Within rVV10, ordered Ga₀.₃₇₅Al₀.₆₂₅As (space group Cm) (under uniaxial strain of +2.25% in the [001] direction) is found to have a theoretical smallest direct gap of 0.790 eV. In₃VO₇ (space group R3m) ((0001) biaxial strain, ε = -1%) was studied in HSE06, where its lattice constant a equals 8.580 Å, its lattice constant c equals 7.606 Å, its density equals 5.213 g/cm³, its mean distance to the nearest neighbour equals 1.885 Å, its shortest distance from In to its first shell of neighbours equals 2.043 Å and its longest distance from In to its first shell of neighbours equals 2.281 Å. Within r2SCAN+D3(BJ), C₇H₃F₂As (space group P2₁/m) is found to have a density of 1.922 g/cm³, a mean distance to the nearest neighbour of 1.256 Å, a lattice constant a of 3.867 Å, a lattice constant b of 7.632 Å, a lattice constant c of 11.71 Å and a β of the conventional cell of 90.93 °. RuIr₆Ni (space group P4/mmm) was studied in r²SCAN, where its lattice constant a equals 3.799 Å, its lattice constant c equals 7.609 Å, its density equals 19.86 g/cm³ and its mean distance to the nearest neighbour equals 2.686 Å. Ag₂GaBiGeO₆ (space group C2) was studied in PBEsol, where its electron effective mass equals 1.16 electron masses. WAlO₄ (space group Cmmm) (under uniaxial strain of -0.75% in the [010] direction) was studied in PBEsol, where its theoretical band gap equals 0.00 eV. AlGaS2Se (space group Cmc21) (+0.8% biaxial strain in the (010) plane) was studied in rev-vdW-DF2, where its theoretical band gap equals 2.00 eV. Mn₄ZrFe₅ (space group P4/mmm) (at 6 GPa) was studied in PBEsol, where its bulk modulus equals 254 GPa. ordered Sn₂Ge₀.₅Si₀.₅C (space group Pm) (under uniaxial strain of +4.5% in the [100] direction) was studied in r²SCAN, where its longest distance from Sn to its first shell of neighbours equals 2.955 Å and its mean transverse strain equals -1.264 %. LaCuAl (space group P-6m2) was studied in optB88-vdW, where its volume equals 22.9 Å³ per atom. Np (space group Im3̄m) was studied in BEEF-vdW, where its bulk modulus equals 152 GPa. In the lab, Np (Pnma) shows a bulk modulus of 119 GPa (polycrystal, 298 K, From ultrasonic speeds). Within PET-OMat-S+D3(BJ) (machine-learned potential), In2GaAlN4 (space group Amm2) is found to have a volume of 13.2 Å³ per atom. VNi₇ (space group Fm3̄m) was studied in PBEsol+SOC, where its density of states within about 0.2 eV of the Fermi level equals 1.308 states/eV per atom, its largest spin moment on one atom equals 0.526 μB and its largest orbital moment on one atom, in size equals 0.057 μB. Within HSE06, TiCuB (space group P3̄m1) (remark: doubtful: the average over energy may be far from the value at the Fermi level itself, and can even change the other way) is found to have a density of states within about 0.2 eV of the Fermi level of 0.304 states/eV per atom. Pb₄CdS₃Se₂ (space group I4mm) was studied in mTASK, where its hole mass (harmonic mean over directions) equals 0.271 m_e. SiO₂ (space group Cc) (strained +1.5% in shear between [010] and [001]) was studied in r²SCAN, where its energy relative to the unstrained cell equals 0.307 meV/atom and its shear stress equals 0.416 GPa. Within r²SCAN, La₂Ag₃Pd (space group Pmm2) is found to have a density of 8.091 g/cm³, a mean distance to the nearest neighbour of 2.874 Å, a lattice constant a of 3.750 Å, a lattice constant b of 4.764 Å, a lattice constant c of 8.131 Å and a mean distance from the Pd site to its 9 nearest neighbours of 3.066 Å. Within PET-OMat-S (machine-learned potential), TiIrNi2Ge2 (space group P4mm) is found to have an elastic constant C44 of 43.84 GPa, a Poisson's ratio (Hill average) of 0.372, a longitudinal speed of sound in a polycrystal of 4.930 km/s, a transverse speed of sound in a polycrystal of 2.225 km/s and an elastic Debye temperature of 311.4 K. Within r²SCAN, ordered Mg₀.₅Zn₀.₅ZrPt₂ (space group R3̄m) (ordered, space group R3̄m, 100% unlike pairs) is found to have a lattice constant a of 4.579 Å, a lattice constant c of 22.38 Å, a density of 12.91 g/cm³ and a mean distance to the nearest neighbour of 2.784 Å. Mg4Sn3 (space group Immm) was studied in HSE06, where its density of states within about 0.2 eV of the Fermi level equals 0.320 states/eV per atom. Within LDA, ordered Hg₀.₂₅Zn₀.₇₅S₀.₇₅Se₀.₂₅ (space group P3m1) is found to have a formation energy of -0.67 eV per atom. V6CrGe (space group Pm-3) was studied in r²SCAN, where its formation energy equals -0.17 eV per atom. Mo4CuGeC2 (space group P-6m2) was studied in PBEsol, where its elastic constant C33 equals 292.6 GPa, its elastic constant C44 equals 96.49 GPa, its Poisson's ratio (Hill average) equals 0.323, its longitudinal speed of sound in a polycrystal equals 6.243 km/s, its transverse speed of sound in a polycrystal equals 3.196 km/s and its elastic Debye temperature equals 455.7 K. Y₂Ni₃ZnGe₄ (space group P4̄m2) (at 4 GPa) was studied in N12, where its density of states within about 0.2 eV of the Fermi level equals 0.363 states/eV per atom.